At the optB86b-vdW level, a (100)-oriented PtZn<sub>3</sub> surface (space group Pmmn) (thickness t = 8.7 Å) (remark: doubtful: it includes the strain energy of another functional's geometry) shows a surface energy of 1.17 J/m².
According to CAM-B3LYP, Ga<sub>Si</sub> in Lu<sub>2</sub>SiO<sub>5</sub> (space group P2<sub>1</sub>/c) (1-in-4 replacement) has a computed gap between filled and empty levels of 5.223 eV, a net spin moment of the cell of 1 μB and a largest spin moment on one atom of 0.589 μB.
According to r2SCAN, a (11-20)-oriented NiAs-type IrSb surface (thickness t = 12.0 Å) has a work function of 4.95 eV.
Experimentally, ZrS2 (P-3m1) has an ionisation energy of 6.9 eV (single crystal, (001) face, photoemission threshold). At the EV93 level, a (100)-oriented ZrS<sub>2</sub> surface (space group P2<sub>1</sub>/m) (thickness t = 9.6 Å) shows an ionization potential of 5.70 eV.
According to r2SCAN, a (001)-oriented Ni<sub>2</sub>Al<sub>5</sub> surface (space group C2/c) (thickness t = 13.2 Å) has a computed band gap of 0.00 eV.
At the r2SCAN level, a (101)-oriented Al<sub>8</sub>Si surface (space group I4/mmm) (thickness t = 7.2 Å) shows a surface energy of 1.06 J/m².
At the PBEsol level, Zn<sub>Ga</sub> (next to 1 Ga, 1 S and 2 Te) in a sheet of Ga<sub>2</sub>TeS (1-in-16 replacement) shows a computed widest gap near the Fermi level of 0.893 eV and a computed gap between filled and empty levels of 0.079 eV.
At the HSE12s level, a (11-20)-oriented Na<sub>2</sub>Li<sub>2</sub>SrP<sub>2</sub> surface (space group R-3m) (thickness t = 4.4 Å) shows a computed band gap of 1.08 eV.
At the PET-OMAD-S (machine-learned potential) level, a (001)-oriented BaCu<sub>2</sub>Se<sub>2</sub> surface (space group Pnma) (thickness t = 5.3 Å) shows a surface energy of 0.59 J/m².
At the PBEsol level, a (10-10)-oriented Ti<sub>6</sub>Ga<sub>2</sub>As surface (space group P-62m) (thickness t = 18.1 Å) shows a work function of 4.12 eV.
At the r2SCAN+D3(BJ)+SOC level, Kr<sub>i</sub><sup>0</sup> in La<sub>2</sub>Pd<sub>6</sub>BSn (space group C2/m) (supercell size: 30 atoms, reference: pure elements) (remark: doubtful: it includes the strain energy of another functional's geometry) shows a defect formation energy of 3.77 eV.
At the HSE06 level, BaCaMo<sub>2</sub>O<sub>8</sub> (space group I-4) shows a volume of 15.0 Å³ per atom.
At the PBEsol level, Ir<sub>2</sub>Co<sub>3</sub>NiAl<sub>2</sub> (space group Pmmm) shows a net moment of 0.63 μB per atom.
According to PBEsol, La<sub>2</sub>Ga<sub>2</sub>Te<sub>2</sub>SeS (space group Pm) has a mean electron mass of 0.70 electron masses.
According to r2SCAN, Al<sub>Mo</sub><sup>0</sup> in TiNbMoAl<sub>5</sub> (space group P4/mmm) (supercell of 32 atoms) has a mean outward shift of the defect site's first shell of neighbours of -0.023 Å and a largest shift of a host atom of 0.065 Å.
According to PBEsol, Ti<sub>V</sub> (site 2 of 3) in V<sub>2</sub>O<sub>3</sub> (space group R-3) (x_Ti = 25%) has a density of states within about 0.4 eV of the Fermi level of 0.730 states/eV per atom, a spin polarisation near the Fermi level of 29.93 %, a net spin moment of the cell of 2.468 μB and a largest spin moment on one atom of 1.287 μB.
Experiment gives SnTe (Fm-3m) a volume of 31.55 Å³/atom (diffraction). According to LDA, rock-salt SnTe (space group Fm-3m) has a volume of 30.7 Å³ per atom.
According to r2SCAN, a (110)-oriented Ga<sub>2</sub>PBi surface (space group I-42d) (thickness t = 6.2 Å) has a mean distance to the nearest neighbour of 2.438 Å, a distance between the film's outermost nuclei of 5.044 Å and a shortest distance between two atoms of 2.317 Å.
At the SCAN+rVV10 level, HfZnAl<sub>2</sub> (space group P4/mmm) shows a density of states within about 0.4 eV of the Fermi level of 0.254 states/eV per atom.
According to r2SCAN, Pt7Cu5 (space group Pmm2) has a density of states within about 0.4 eV of the Fermi level of 0.704 states/eV per atom.
According to LDA, a (100)-oriented Ti<sub>2</sub>TaW<sub>2</sub>Mo<sub>4</sub> surface (space group C2/m) (thickness t = 6.4 Å) has a work function of 4.11 eV.
At the PBEsol level, Ag<sub>Y</sub><sup>0</sup> (site 2 of 2) in Y<sub>3</sub>Pd<sub>12</sub>Ag (space group P4/mmm) (supercell size: 32 atoms, reference: pure elements) shows a defect formation energy of 3.44 eV.
At the r2SCAN level, Zn<sub>Mn</sub> in AlB2-type MnB<sub>2</sub> (1-in-8 replacement) shows a lattice constant a of 3.011 Å, a lattice constant c of 3.090 Å, a mean distance from the doped site to its 12 nearest neighbours of 2.331 Å and a change in volume per atom of 2.676 %.
According to PBEsol, a neutral Ti-on-Ru antisite (next to 2 Al and 6 Ti) in Ti5Ru6Al (space group Immm) (24-atom cell, from the pure elements) has a defect formation energy of 1.92 eV.